| Compound | Symmetry | Case | Method | Remark | Result | observed |
|---|---|---|---|---|---|---|
| Ti3Zn3N | Fd-3m | - | r²SCAN | the magnetic order is undecided | net spin moment 0.00 μB per atom | - |
| L12 titanium trialuminide | Pm$\bar{3}$m, no. 221 | O$_{i}$ defect | r²SCAN | - | binding energy for single-O insertion 2.88 eV; effective volume of one added oxygen atom 11.9 Å3; change in total magnetic moment of the cell on adding one O atom 0.00 Bohr magnetons | - |
| CuAu-ordered Ga2AsP | P-4m2 | - | derived from HSE06, and from the study of doping limits (r2SCAN+rVV10, against HSE06's band edges) | - | doping-limit window width 2.73 eV | - |
| scandium(III) fluoride (ScF$_3$) | P6/mmm, no. 191 | - | r2SCAN+rVV10 | - | average volume per atom 17.7 Å³ per atom | volume 17.69 Å³/atom (305 K, diffraction) |
| CaCu2SiSe2S2 | C2 | - | r²SCAN | - | calculated density 4.08 g/cm³; energy relative to the most stable decomposition products 57 meV/atom; cohesive energy 4.09 eV atom⁻¹ | - |
| tetragonal zirconium oxide(001) | - | - | r²SCAN | - | γ$_{surf}$ 1.39 J/m^2 | ZrO2 (tetragonal, P42/nmc): mean surface energy 0.9 J/m² (nanostructure, surface enthalpy, nanocrystalline samples, area from XRD crystallite size, oxide melt solution calorimetry) |
| Ba1 Ga2 Mg2 N4 | P4/m, no. 83 | - | r2SCAN+rVV10 | - | formation energy from the elements -0.86 eV atom⁻¹ | - |
| Lu8 O32 Ti1 Y7(001) | P1, no. 1 | - | r²SCAN | may be polar | γ$_{surf}$ 1.38 J/m^2 | - |
| Cu1 O4 V1 | Imma, no. 74 | - | r2SCAN+U+rVV10 | - | net spin moment 0.00 μB per atom | - |
| As3 Si1 Ti2(111) | P$\bar{4}$m2, no. 115 | - | r²SCAN | - | γ$_{surf}$ 1.11 J/m^2 | - |
| post-perovskite magnesium metagermanate | Cmcm, no. 63 | start: r²SCAN | GW (G₀W₀@r2SCAN) | - | calculated electronic band gap 5.57 eV | MgGeO3 (Pbca): optical gap 5.68 eV (polycrystal, 295 K, diffuse reflectance) |
| Ga15 Mo8 O48 Sb1(010) | Fmm2, no. 42 | - | r²SCAN | - | γ$_{surf}$ 0.77 J/m^2 | - |